Simulation summary

With PET-OMat-S (machine-learned potential), we obtain for In3AlN4 [C2/m] an atomic volume of 12.0 Å3/atom. Calculations on a neutral Cd vacancy (next to 1 S and 3 Te) in Cd2STe [R3m] (28-atom cell) with r2SCAN (remark: doubtful) yield a total spin moment per cell of 0.500 μB and a largest local magnetic moment (spin contribution) of 0.079 μB. With PET-MAD-S 1.6 (machine-learned potential), we obtain for beta-Nb2N [P-31m] an atomic volume of 13.5 Å3/atom. Calculations on Ru2FeSn [Fm-3m] with WC yield an average DOS within approximately ±0.2 eV of the Fermi level of 0.642 states/eV per atom, a Fermi-surface average of v_F of 3.375 10⁵ m/s, a spin polarization near the Fermi level of 63.57 % and a largest local magnetic moment (spin contribution) of 2.989 μB. As measured, it has an ordered moment of 3.16 μB (for Fe, 15 K, neutron powder diffraction). With PBEsol, we obtain for NiAs-type NiSe a lattice constant a of 3.651 Å and a length of lattice vector c of 5.106 Å. In experiments on NiSe (P63/mmc), a = 3.661, c = 5.356 Å (hexagonal NiAs type, 293 K, powder X-ray diffraction). Calculations on orthorhombic CsHgSbSe2S [Cmc21] with HSE06@PBE yield a calculated energy band gap of 1.65 eV. With PBE+D3(BJ), we obtain for Sn-site Ga (Ga_Sn) in berndtite (SnS2) [P-3m1] (doped with 16.7% gallium and biaxially strained by +1.6% in the (0001) plane) a lattice constant a of 3.728 Å, a length of lattice vector c of 5.388 Å, a doped-site bond distance d_avg, averaged over the 6 nearest neighbours of 2.505 Å and a volume change per atom of -5.729 %. With LDA, we obtain for monoclinic Na4TlF4Br [C2/m] a calculated energy band gap of 0.54 eV. Calculations on hexagonal LiAuSn(11-20) [P63/mmc] (d_slab = 9.5 Å) with PBE yield an electron work function of 4.33 eV. Calculations on tetragonal CaPd2Ge2 [I4/mmm] with r2SCAN yield an average DOS within approximately ±0.4 eV of the Fermi level of 0.493 states/eV per atom. With PBE+D3(BJ), we obtain for orthorhombic Sr2Si(010) [Pnma] (d_slab = 10.3 Å) an electron affinity of 1.40 eV. With PBEsol, we obtain for orthorhombic IrCo5(010) [Cmmm] (d_slab = 21.0 Å) a total magnetic moment per atom of 1.37 Bohr magnetons per atom.